| compound | symmetry | case | experiment | method | remark | result |
|---|---|---|---|---|---|---|
| AcAl₉Co₂ | P6/mmm | (213̄1) slab, no spin | - | r2SCAN | - | surface energy per unit area 1.44 J m⁻² |
| AlGdO₃ perovskite | Pnma | - | optical gap = 7.08 eV (host exciton energy) | HSE06 | - | calculated E_gap 6.83 eV |
| KRu₁₆Sn₈Sr₄Ta₆Ti₂ | I4mm | - | - | r2SCAN+rVV10 | - | average volume per atom 20.2 A^3/atom |
| Au₇HfMg₈Na₇O₂₈Sb₂Sn₃ | P1 | - | - | HSE06 | - | calculated E_gap 1.83 eV |
| BiLaO₆Pb | P312 | - | - | r2SCAN | - | shear modulus μ 45 GPa; E 119 GPa |
| Co₇Ni | Fm3̄m | - | - | r2SCAN | - | E_f 0.01 eV/atom |
| Mg4InPTe4 | Cmc21 | - | - | HSE06 | - | calculated minimum direct band gap 2.75 eV; density ρ 3.91 g cm⁻³; decomposition energy ΔEd (compound minus competing phases) 32 meV/atom |
| BMn₄Pt₁₂ | Im3̄m | V_Mn× | - | r2SCAN | - | vacancy-induced change in total magnetic moment -4.77 μ_B |
| O₆RuTi₂ | P4₂/mnm | - | - | r2SCAN+U | - | shear modulus μ 105 GPa; E 275 GPa |
| MgB2C2 | Pnnm | (100) surface | - | r2SCAN | - | r2SCAN molecular adsorption energy of CH₄ -0.24 eV |
| BiGa₂Mg₃Rh₆ | I4/mmm | - | - | r2SCAN | - | E_f -0.54 eV/atom |
| Bi₂O₄Zn | Pnma | - | - | r2SCAN+rVV10 | - | density ρ 8.28 g cm⁻³; decomposition energy ΔEd (compound minus competing phases) 98 meV/atom; energy of cohesion 3.90 eV/atom |
| NiAs-type MnSe | P63/mmc | - | - | r2SCAN | - | total magnetic moment per atom 0.00 μB per atom |
| Zr4CuAl7 | P2/m | (010) surface | - | r2SCAN | - | surface energy per unit area 1.93 J m⁻² |
| Ba₃O₅Sn | P4/mmm | - | - | BEEF-vdW | - | density ρ 6.14 g cm⁻³ |
| Al₃GeS₂ | P3m1 | - | - | r2SCAN | - | average volume per atom 22.5 A^3/atom |
| Ga₂MgS₄ | I4̄2m | - | - | r2SCAN+rVV10 | - | density ρ 3.21 g cm⁻³; energy of cohesion 3.94 eV/atom |
| Al₂Fe₅Ti | P4/mmm | - | - | r2SCAN | - | density ρ 6.31 g cm⁻³; decomposition energy ΔEd (compound minus competing phases) 66 meV/atom; energy of cohesion 4.58 eV/atom; DOS at the Fermi level 0.90 per eV per atom |
| MgZnAl2As2Te2 | P-421m | - | - | HSE06 | - | calculated E_gap 2.39 eV |
| Ag7MnV7SiF48 | C2/m | - | - | r2SCAN | - | E_f -2.63 eV/atom |
| Hf₃InS₆ | R3̄ | (0001) slab | - | r2SCAN+rVV10 | - | surface energy per unit area 0.14 J m⁻² |
| BaLa3Ga4 | Pmmn | (001) surface | - | RPBE | relaxed again to a volume 8% larger than its try's | hydrogen adsorption energy calculated with the RPBE functional -0.17 eV |
| Li6MgTe4 | P42/nmc | (201) surface | - | band alignment (HSE06, as a correction to r2SCAN+rVV10) | - | lowest carrier injection barrier from InP calculated with the HSE06 hybrid functional -0.46 eV; HSE06 valence band offset (hole barrier) from InP at the most stable surface -0.46 eV; ΔEc relative to InP (HSE06, most stable surface) 2.37 eV |
| Cu₁₆LiO₂₄Sr₇ | Pmm2 | - | - | r2SCAN+U | - | total magnetic moment per atom 0.01 μB per atom |